Simulation summary

Task: estimate the DFT-HSE06 result for CuZn2GaTe4 (I-42m).
Answer: highest Γ-point phonon frequency without LO–TO splitting (HSE06) 203 cm-1, HSE06 Raman efficiency of the most intense line between 150 and 450 cm⁻¹ 618.7 10⁻⁹ per cm and steradian, sum of HSE06 scattering efficiencies of all Raman peaks from 150 to 450 cm⁻¹ excluding longitudinal optical phonons 986.0 10⁻⁹ per cm and steradian, integrated intensity of the strongest Raman peak between 150 and 450 cm⁻¹ relative to the whole spectrum (HSE06) 12 % and dominant Raman peak position (HSE06, 150–450 cm⁻¹ window) 154 cm-1

Q: What does HSE06+D3 give for In2ZrF6 (P-3m1)?
A: The highest Γ-point phonon frequency without LO–TO splitting (HSE06) is 610 cm-1, the HSE06 differential Raman cross section per unit volume of the most intense peak above 50 cm⁻¹ is 7578.7 10⁻⁹ per cm and steradian, the fraction of the total integrated Raman intensity in the strongest peak (HSE06) is 94 %, the total Raman scattering efficiency above 50 cm⁻¹ (HSE06, LO modes excluded) is 8033.0 10⁻⁹ per cm and steradian and the wavenumber of the most intense Raman band calculated with HSE06 is 84 cm-1.

Q: What does HSE06+D3 give for POBr3 (Pnma)?
A: The highest Γ-point phonon frequency without LO–TO splitting (HSE06) is 1286 cm-1, the HSE06 IR intensity ratio I_max/ΣI is 34 %, the integrated molar absorption coefficient of the strongest IR line at the HSE06 level is 433 km/mol per formula unit, the volume-normalised total infrared band strength at the HSE06 level is 9.29 km/mol per Å³ and the position of the strongest IR peak (HSE06) is 475 cm-1.

Q: What does DFT-HSE06 give for Ba2CuO2Cl (R-3m)?
A: The highest Γ-point phonon frequency without LO–TO splitting (HSE06) is 635 cm-1, the HSE06 differential Raman cross section per unit volume of the most intense peak above 50 cm⁻¹ is 167.3 10⁻⁹ per cm and steradian, the total Raman scattering efficiency above 50 cm⁻¹ (HSE06, LO modes excluded) is 181.1 10⁻⁹ per cm and steradian, the fraction of the total integrated Raman intensity in the strongest peak (HSE06) is 92 % and the wavenumber of the most intense Raman band calculated with HSE06 is 249 cm-1.

Task: estimate the HSE06+D3 result for ScGeSe3 (Cmc21).
Answer: highest Γ-point phonon frequency without LO–TO splitting (HSE06) 301 cm-1

Q: What does HSE06+D3 give for orthorhombic-I ZrO2 (Pbca)?
A: The highest Γ-point phonon frequency without LO–TO splitting (HSE06) is 816 cm-1, the HSE06 differential Raman cross section per unit volume of the most intense peak above 50 cm⁻¹ is 77.1 10⁻⁹ per cm and steradian, the fraction of the total integrated Raman intensity in the strongest peak (HSE06) is 12 % and the total Raman scattering efficiency above 50 cm⁻¹ (HSE06, LO modes excluded) is 652.4 10⁻⁹ per cm and steradian.
When ZrO2 (monoclinic, P21/c) is measured, the highest zone-centre phonon is 753 cm⁻¹ (powder, Raman spectroscopy).

Task: estimate the DFT-HSE06 result for Mg2CdZnS4 (I-42m).
Answer: highest Γ-point phonon frequency without LO–TO splitting (HSE06) 343 cm-1, integrated molar absorption coefficient of the strongest IR line at the HSE06 level 841 km/mol per formula unit, volume-normalised total infrared band strength at the HSE06 level 14.80 km/mol per Å³ and HSE06 IR intensity ratio I_max/ΣI 31 %

Task: estimate the DFT-HSE06 result for CdNi2O4 (I41/amd).
Answer: highest Γ-point phonon frequency without LO–TO splitting (HSE06) 711 cm-1, integrated molar absorption coefficient of the strongest IR line at the HSE06 level 2100 km/mol per formula unit, volume-normalised total infrared band strength at the HSE06 level 50.64 km/mol per Å³, HSE06 IR intensity ratio I_max/ΣI 54 % and position of the strongest IR peak (HSE06) 542 cm-1

Q: What does DFT-HSE06 give for MgSn2O5 (Cmcm)?
A: The highest Γ-point phonon frequency without LO–TO splitting (HSE06) is 762 cm-1, the integrated molar absorption coefficient of the strongest IR line at the HSE06 level is 1022 km/mol per formula unit, the volume-normalised total infrared band strength at the HSE06 level is 52.26 km/mol per Å³ and the HSE06 IR intensity ratio I_max/ΣI is 19 %.

Task: estimate the DFT-HSE06 result for AgHg2GaS4 (I-42m).
Answer: highest Γ-point phonon frequency without LO–TO splitting (HSE06) 336 cm-1, HSE06 Raman efficiency of the most intense line between 150 and 450 cm⁻¹ 1287.7 10⁻⁹ per cm and steradian, sum of HSE06 scattering efficiencies of all Raman peaks from 150 to 450 cm⁻¹ excluding longitudinal optical phonons 2059.0 10⁻⁹ per cm and steradian, integrated intensity of the strongest Raman peak between 150 and 450 cm⁻¹ relative to the whole spectrum (HSE06) 30 % and dominant Raman peak position (HSE06, 150–450 cm⁻¹ window) 246 cm-1

Task: estimate the DFT-HSE06 result for MgFeCrO4 (Imma).
Answer: highest Γ-point phonon frequency without LO–TO splitting (HSE06) 681 cm-1, integrated molar absorption coefficient of the strongest IR line at the HSE06 level 1061 km/mol per formula unit, volume-normalised total infrared band strength at the HSE06 level 69.25 km/mol per Å³ and HSE06 IR intensity ratio I_max/ΣI 21 %

Q: What does DFT-HSE06 give for Ga4Al2O9 (P-3c1)?
A: The highest Γ-point phonon frequency without LO–TO splitting (HSE06) is 764 cm-1, the integrated molar absorption coefficient of the strongest IR line at the HSE06 level is 4314 km/mol per formula unit, the volume-normalised total infrared band strength at the HSE06 level is 83.10 km/mol per Å³, the HSE06 IR intensity ratio I_max/ΣI is 37 % and the position of the strongest IR peak (HSE06) is 522 cm-1.

Task: estimate the DFT-HSE06 result for Mg3TeO6 (R-3).
Answer: highest Γ-point phonon frequency without LO–TO splitting (HSE06) 796 cm-1, integrated molar absorption coefficient of the strongest IR line at the HSE06 level 1348 km/mol per formula unit, volume-normalised total infrared band strength at the HSE06 level 55.66 km/mol per Å³ and HSE06 IR intensity ratio I_max/ΣI 22 %

Q: What does DFT-HSE06 give for Li3LaBi2 (P-3m1)?
A: The highest Γ-point phonon frequency without LO–TO splitting (HSE06) is 352 cm-1, the integrated molar absorption coefficient of the strongest IR line at the HSE06 level is 1056 km/mol per formula unit, the volume-normalised total infrared band strength at the HSE06 level is 16.93 km/mol per Å³, the HSE06 IR intensity ratio I_max/ΣI is 43 % and the position of the strongest IR peak (HSE06) is 183 cm-1.

Task: estimate the DFT-HSE06 result for hedenbergite (CaFeSi2O6).
Answer: highest Γ-point phonon frequency without LO–TO splitting (HSE06) 1058 cm-1, integrated molar absorption coefficient of the strongest IR line at the HSE06 level 1084 km/mol per formula unit, volume-normalised total infrared band strength at the HSE06 level 63.03 km/mol per Å³ and HSE06 IR intensity ratio I_max/ΣI 15 %

Q: What does DFT-HSE06 give for chalcopyrite MgGeAs2?
A: The highest Γ-point phonon frequency without LO–TO splitting (HSE06) is 295 cm-1, the integrated molar absorption coefficient of the strongest IR line at the HSE06 level is 666 km/mol per formula unit, the volume-normalised total infrared band strength at the HSE06 level is 9.60 km/mol per Å³, the HSE06 IR intensity ratio I_max/ΣI is 70 % and the position of the strongest IR peak (HSE06) is 295 cm-1.

Task: estimate the HSE06+D3 result for NaSnI3 (Cmc21).
Answer: highest Γ-point phonon frequency without LO–TO splitting (HSE06) 174 cm-1, HSE06 IR intensity ratio I_max/ΣI 21 %, integrated molar absorption coefficient of the strongest IR line at the HSE06 level 133 km/mol per formula unit and volume-normalised total infrared band strength at the HSE06 level 3.53 km/mol per Å³

Task: estimate the DFT-HSE06 result for beta-GaAlO3.
Answer: highest Γ-point phonon frequency without LO–TO splitting (HSE06) 810 cm-1, integrated molar absorption coefficient of the strongest IR line at the HSE06 level 674 km/mol per formula unit, volume-normalised total infrared band strength at the HSE06 level 70.67 km/mol per Å³, HSE06 IR intensity ratio I_max/ΣI 19 % and position of the strongest IR peak (HSE06) 656 cm-1

Task: estimate the DFT-HSE06 result for SnGeO4 (I-4).
Answer: highest Γ-point phonon frequency without LO–TO splitting (HSE06) 918 cm-1, integrated molar absorption coefficient of the strongest IR line at the HSE06 level 1594 km/mol per formula unit, volume-normalised total infrared band strength at the HSE06 level 30.27 km/mol per Å³, HSE06 IR intensity ratio I_max/ΣI 45 % and position of the strongest IR peak (HSE06) 837 cm-1

Task: estimate the DFT-HSE06 result for KCdScTe3 (Cmcm).
Answer: highest Γ-point phonon frequency without LO–TO splitting (HSE06) 228 cm-1, HSE06 differential Raman cross section per unit volume of the most intense peak above 50 cm⁻¹ 1202.3 10⁻⁹ per cm and steradian, total Raman scattering efficiency above 50 cm⁻¹ (HSE06, LO modes excluded) 3020.7 10⁻⁹ per cm and steradian and fraction of the total integrated Raman intensity in the strongest peak (HSE06) 40 %

Q: What does HSE06+D3 give for Cr2Ta2O11 (R-3m)?
A: The highest Γ-point phonon frequency without LO–TO splitting (HSE06) is 1135 cm-1, the HSE06 differential Raman cross section per unit volume of the most intense peak above 50 cm⁻¹ is 931.5 10⁻⁹ per cm and steradian, the fraction of the total integrated Raman intensity in the strongest peak (HSE06) is 35 %, the total Raman scattering efficiency above 50 cm⁻¹ (HSE06, LO modes excluded) is 2686.8 10⁻⁹ per cm and steradian and the wavenumber of the most intense Raman band calculated with HSE06 is 816 cm-1.

Task: estimate the DFT-HSE06 result for tetragonal spinel CuCr2O4.
Answer: highest Γ-point phonon frequency without LO–TO splitting (HSE06) 683 cm-1, integrated molar absorption coefficient of the strongest IR line at the HSE06 level 1726 km/mol per formula unit, volume-normalised total infrared band strength at the HSE06 level 70.22 km/mol per Å³, HSE06 IR intensity ratio I_max/ΣI 35 % and position of the strongest IR peak (HSE06) 488 cm-1

Task: estimate the DFT-HSE06 result for MgRu2O6 (P42/mnm).
Answer: highest Γ-point phonon frequency without LO–TO splitting (HSE06) 826 cm-1, integrated molar absorption coefficient of the strongest IR line at the HSE06 level 6476 km/mol per formula unit, volume-normalised total infrared band strength at the HSE06 level 194.35 km/mol per Å³ and HSE06 IR intensity ratio I_max/ΣI 35 %

Q: What does DFT-HSE06 give for calcite-type CrBO3?
A: The highest Γ-point phonon frequency without LO–TO splitting (HSE06) is 1283 cm-1, the HSE06 differential Raman cross section per unit volume of the most intense peak above 50 cm⁻¹ is 113.8 10⁻⁹ per cm and steradian, the total Raman scattering efficiency above 50 cm⁻¹ (HSE06, LO modes excluded) is 157.8 10⁻⁹ per cm and steradian, the fraction of the total integrated Raman intensity in the strongest peak (HSE06) is 72 % and the wavenumber of the most intense Raman band calculated with HSE06 is 1283 cm-1.

Q: What does DFT-HSE06 give for Ga2AlN3 (Imm2)?
A: The highest Γ-point phonon frequency without LO–TO splitting (HSE06) is 718 cm-1, the integrated molar absorption coefficient of the strongest IR line at the HSE06 level is 1639 km/mol per formula unit, the volume-normalised total infrared band strength at the HSE06 level is 85.12 km/mol per Å³, the HSE06 IR intensity ratio I_max/ΣI is 29 % and the position of the strongest IR peak (HSE06) is 597 cm-1.

Q: What does DFT-HSE06 give for TiGeO4 (I41/amd)?
A: The highest Γ-point phonon frequency without LO–TO splitting (HSE06) is 957 cm-1, the HSE06 differential Raman cross section per unit volume of the most intense peak above 50 cm⁻¹ is 652.7 10⁻⁹ per cm and steradian, the total Raman scattering efficiency above 50 cm⁻¹ (HSE06, LO modes excluded) is 2177.6 10⁻⁹ per cm and steradian and the fraction of the total integrated Raman intensity in the strongest peak (HSE06) is 30 %.

Task: estimate the HSE06+D3 result for AuSiP (R3m).
Answer: highest Γ-point phonon frequency without LO–TO splitting (HSE06) 585 cm-1, HSE06 differential Raman cross section per unit volume of the most intense peak above 50 cm⁻¹ 650.1 10⁻⁹ per cm and steradian, fraction of the total integrated Raman intensity in the strongest peak (HSE06) 35 % and total Raman scattering efficiency above 50 cm⁻¹ (HSE06, LO modes excluded) 1873.7 10⁻⁹ per cm and steradian

Q: What does DFT-HSE06 give for Ba4GaTaO8 (Cmmm)?
A: The highest Γ-point phonon frequency without LO–TO splitting (HSE06) is 776 cm-1, the integrated molar absorption coefficient of the strongest IR line at the HSE06 level is 2872 km/mol per formula unit, the volume-normalised total infrared band strength at the HSE06 level is 58.27 km/mol per Å³, the HSE06 IR intensity ratio I_max/ΣI is 23 % and the position of the strongest IR peak (HSE06) is 364 cm-1.

Q: What does HSE06+D3 give for Ga2ZrF6 (P-3m1)?
A: The highest Γ-point phonon frequency without LO–TO splitting (HSE06) is 612 cm-1, the HSE06 differential Raman cross section per unit volume of the most intense peak above 50 cm⁻¹ is 2852.3 10⁻⁹ per cm and steradian, the fraction of the total integrated Raman intensity in the strongest peak (HSE06) is 93 %, the total Raman scattering efficiency above 50 cm⁻¹ (HSE06, LO modes excluded) is 3069.4 10⁻⁹ per cm and steradian and the wavenumber of the most intense Raman band calculated with HSE06 is 90 cm-1.

Task: estimate the DFT-HSE06 result for SrV2O5 (Pmmn).
Answer: highest Γ-point phonon frequency without LO–TO splitting (HSE06) 986 cm-1, HSE06 differential Raman cross section per unit volume of the most intense peak above 50 cm⁻¹ 235.2 10⁻⁹ per cm and steradian, total Raman scattering efficiency above 50 cm⁻¹ (HSE06, LO modes excluded) 937.9 10⁻⁹ per cm and steradian, fraction of the total integrated Raman intensity in the strongest peak (HSE06) 25 % and wavenumber of the most intense Raman band calculated with HSE06 986 cm-1

Q: What does DFT-HSE06 give for MgZr(BO3)2 (R-3)?
A: The highest Γ-point phonon frequency without LO–TO splitting (HSE06) is 1258 cm-1, the HSE06 differential Raman cross section per unit volume of the most intense peak above 50 cm⁻¹ is 39.0 10⁻⁹ per cm and steradian, the total Raman scattering efficiency above 50 cm⁻¹ (HSE06, LO modes excluded) is 152.2 10⁻⁹ per cm and steradian and the fraction of the total integrated Raman intensity in the strongest peak (HSE06) is 26 %.

Task: estimate the DFT-HSE06 result for Ag2HgSiSe4 (I-42m).
Answer: highest Γ-point phonon frequency without LO–TO splitting (HSE06) 416 cm-1, integrated molar absorption coefficient of the strongest IR line at the HSE06 level 927 km/mol per formula unit, volume-normalised total infrared band strength at the HSE06 level 8.04 km/mol per Å³, HSE06 IR intensity ratio I_max/ΣI 55 % and position of the strongest IR peak (HSE06) 384 cm-1